{"compound": "TiO2 in its rutile form", "system": "I-4 phase, (001) film at 50% of the coherency strain on WO2, ideal rutile frame with a ≤ b", "method": "LDA", "remark": "not checked against measurements", "a-axis length [Å]": 4.706, "b lattice parameter [Å]": 4.706, "lattice constant c [Å]": 2.870, "formula unit volume V_fu [Å³]": 31.77}
{"compound": "wurtzite ZnO with Mg on 50% of the cation sites, with the dopants confined to every second basal plane", "system": "stress-free, Zn24Mg24O48 cell", "method": "HSE06", "remark": "not checked against measurements", "cell length a [Å]": 3.265, "c [Å]": 5.141}
{"compound": "wz-GaN with a cation-site In concentration of 16.7%", "system": "(0001) film, ε_xx = ε_yy = 0%, single SQS cell (Ga40In8N48)", "method": "GGA-PBEsol", "remark": "not checked against measurements", "cell length a [Å]": 3.241, "c [Å]": 5.271}
{"compound": "Sn-doped rutile TiO2 (7 Sn replacing Ti in 8 formula units)", "system": "one quasi-random cell, stress-free, space group Immm, the ideal rutile cell's axes a ≤ b", "method": "GGA-PBEsol", "remark": "not checked against measurements", "a-axis length [Å]": 4.748, "b lattice parameter [Å]": 4.748, "lattice constant c [Å]": 3.181, "formula unit volume V_fu [Å³]": 35.85, "largest departure of a unit-cell angle from 90° [°]": 0.1}
{"compound": "layered hexagonal GaN doped with 16.7 cat% B, held flat", "system": "film constrained in plane to the (0001) net of the wurtzite phase, equibiaxial strain -2%, alloy modeled by one Ga40B8N48 SQS", "method": "r2SCAN+rVV10", "remark": "not checked against measurements", "cell length a [Å]": 3.009, "c [Å]": 5.716}
{"compound": "polar orthorhombic (Pca2_1) HfO2, Sc on 6.25% of cation sites, compensating O vacancies on 1.56% of O sites, uncompensated O vacancies on 3.12% of O sites", "system": "zero stress, one Hf30Sc2O61 special quasirandom structure (SQS)", "method": "r2SCAN+rVV10", "remark": "not checked against measurements", "cell length a [Å]": 5.223, "unit-cell parameter b [Å]": 5.013, "c [Å]": 5.040}
{"compound": "rock-salt AlN co-doped with 16.7 at.% Ca and 16.7 at.% Hf (cation basis)", "system": "zero stress, one Al32Ca8Hf8N48 special quasirandom structure (SQS)", "method": "r2SCAN+rVV10", "remark": "not checked against measurements", "cell length a [Å]": 4.326}
{"compound": "zinc blende Al0.75Sc0.25N with Gd on 8.33% of the cation sites", "system": "stress-free, one quasi-random Al32Sc12Gd4N48 cell", "method": "r2SCAN+rVV10", "remark": "not checked against measurements", "cell length a [Å]": 4.565}
{"compound": "layered hexagonal Ga0.75Sc0.25N doped with 16.7 cat% La, held flat", "system": "zero stress, one Ga28Sc12La8N48 special quasirandom structure (SQS)", "method": "LDA", "remark": "not checked against measurements", "cell length a [Å]": 3.535, "c [Å]": 4.718}
{"compound": "layered hexagonal (held flat) GaN with Y on 33.3% of the cation sites", "system": "clamped to the wurtzite phase's (0001) plane at -1% biaxial strain, one quasi-random Ga32Y16N48 cell", "method": "LDA", "remark": "not checked against measurements", "cell length a [Å]": 3.333, "c [Å]": 5.244}
{"compound": "layered hexagonal (held flat) Al0.75Sc0.25N with Ga on 16.7% of the cation sites", "system": "clamped to the wurtzite phase's (0001) plane at +1% biaxial strain, one quasi-random Al28Sc12Ga8N48 cell", "method": "GGA-PBEsol", "remark": "not checked against measurements", "cell length a [Å]": 3.265, "c [Å]": 4.496}
{"compound": "intermetallic Ca3Au", "space_group": "Pnma", "system": "with b the longest axis and c the shortest", "method": "r²SCAN", "cell length a [Å]": 7.775, "b-axis lattice constant [Å]": 9.922, "lattice constant c [Å]": 6.828, "measured": "a = 7.795, b = 10, c = 6.78 Å (diffraction, on the paper's own axes)"}
{"compound": "rutile cell of 8 TiO2 formula units with 1 Ti replaced with Ga and 1 H inserted interstitially", "system": "most stable of the configurations tested, unstressed P1 structure, axes as in ideal rutile with a ≤ b", "method": "r2SCAN+rVV10", "remark": "not checked against measurements", "a-axis length [Å]": 4.539, "b lattice parameter [Å]": 4.655, "lattice constant c [Å]": 2.957, "formula unit volume V_fu [Å³]": 31.24, "largest departure of a unit-cell angle from 90° [°]": 0.8}
{"compound": "layered hexagonal Al0.83Sc0.17N doped with 8.33 cat% Gd, held flat", "system": "zero stress, one Al36Sc8Gd4N48 special quasirandom structure (SQS)", "method": "r2SCAN+rVV10", "remark": "not checked against measurements", "cell length a [Å]": 3.420, "c [Å]": 4.338}
{"compound": "LaRh", "space_group": "Cmcm", "system": "axes a < c < b", "method": "RPBE", "cell length a [Å]": 4.031, "b-axis lattice constant [Å]": 11.552, "lattice constant c [Å]": 4.235}
{"compound": "rock-salt GaN co-doped with 12.5 at.% Mg and 12.5 at.% Zr (cation basis)", "system": "zero stress, one Ga36Mg6Zr6N48 special quasirandom structure (SQS)", "method": "GGA-PBEsol", "remark": "not checked against measurements", "cell length a [Å]": 4.294}